According to PBEsol, LiFeP2O7 (P21) (+3% biaxial strain in the (001) plane, other dimensions held) has a largest on-site spin moment of 4.064 μ_B, an elastic strain energy of 8.514 meV atom⁻¹ and an average in-plane normal stress (+ tensile, − compressive) of 4.145 GPa. When unstrained LiFeP2O7 (P21) is measured, the ordered moment is 4.6 μB (for Fe, at 1.5 K).